First-principles data

WC gives Ca2Ag [P-62m] a density of states within about 0.4 eV of the Fermi level of 0.738 states/eV per atom.
r2SCAN+rVV10 gives a neutral Mo monovacancy (V<sub>Mo</sub>) (site 2 of 2) in hexagonal ordered W<sub>0.25</sub>Mo<sub>0.75</sub>S<sub>2</sub> [P-6m2] (48-atom supercell) (remark: doubtful) a net spin moment of the cell of 1.983 μB.
DFT-PBEsol predicts that In replacing vanadium (In<sub>V</sub>) in monoclinic VY<sub>2</sub>O<sub>5</sub> [C2/c] (1-in-4 replacement) (remark: doubtful) has a calculated widest gap near the Fermi level of 2.796 eV.
As measured, PtNi (P4/mmm) has a formation enthalpy of -19 kJ/mol (298 K, calorimetry). BEEF-vdW predicts that monoclinic PtNi [P2/m] (remark: doubtful: it includes the strain energy of another functional's geometry) has a formation energy of -0.05 eV per atom.